DFT results

| Crystal | Space group | Case | Theory | Remark | Result | measured |
|---|---|---|---|---|---|---|
| SrCa5P3At3 | Cm, #8 | under 4.5 GPa pressure | GGA-PBEsol | - | V/N 28 Å^3/atom | - |
| CdSiP2 | I-42d | - | DFT-LDA | doubtful: it includes the strain energy of another functional's geometry | E_f -0.2 eV per atom | formation enthalpy = -108.8 kJ/mol, or -0.2819 eV/atom |
| ZrTiAg | I4mm, #107 | uniaxial strain ∥ [100]: -2% | r²SCAN | - | V/N 19 Å^3/atom | - |
| Sr3SSe2 | P-3m1, #164 | uniaxial strain ∥ [1-100]: +1%, transverse dimensions constant | GGA-PBEsol | without LO-TO splitting | maximum zone-center phonon frequency (no LO-TO splitting) 228 1/cm | - |
| MnCoZn4 | P4/mmm, #123 | uniaxial strain ∥ [100]: -3% | PBEsol+DMFT | - | calculated band-gap energy 0.0 eV | - |
| Pt3TeS5 | Cm, #8 | - | BEEF-vdW | doubtful: it relaxed to a cell whose proportions differ from the given one's by over 8% | E_f -0.3 eV per atom | - |
| Pb5Te3SSe | Cm, #8 | - | r²SCAN | - | E_f -0.6 eV per atom | - |
| Ba2NiSeO6 | Fm-3m, #225 | - | PBEsol+SOC | not the ground state | magnetization M 0.2 μB per atom | - |
| SrCrO4 | I41/amd | - | PET-MAD-S 1.6 (machine-learned potential) | - | softest optical mode frequency at q = 0 (negative if unstable) 53.18 1/cm | - |
| TaAgCo4 | F-43m, #216 | - | GGA-PBEsol | without LO-TO splitting | maximum zone-center phonon frequency (no LO-TO splitting) 391 1/cm | - |
| MnCo3B2 | Fmm2, #42 | - | r2SCAN+rVV10 | - | E_f -0.3 eV per atom | - |
| Ti2Cr2C3 | C2/m, #12 | - | MACE-MPA-0 (machine-learned potential) | - | E_f -0.6 eV per atom | - |
| ZnBiS2Cl | C2/m, #12 | - | SevenNet-l3i5 (machine-learned potential) | - | K0 38 GPa | - |
| Cu3AsS4 | Pmn21 | -0.5% biaxial strain in the (100) plane | MACE-MPA-0 (machine-learned potential) | - | V/N 18 Å^3/atom | unstrained Cu3AsS4 (Pmn21): volume = 18.37 Å³/atom (diffraction) |
| chalcopyrite AuInTe2 | - | - | PBEsol+D3(BJ) | - | E_f -0.1 eV per atom | - |
| AlCoRuNi | Pmmm, #47 | - | r²SCAN | doubtful | Voigt–Reuss–Hill shear modulus 104.1 GPa; E_Hill 266.3 GPa; Poisson's ratio (Voigt–Reuss–Hill average) 0.278; polycrystalline longitudinal elastic wave velocity vl 6.398 km s⁻¹; transverse elastic wave velocity in the polycrystal 3.546 km s⁻¹; Debye temperature derived from elastic moduli 509.3 K | - |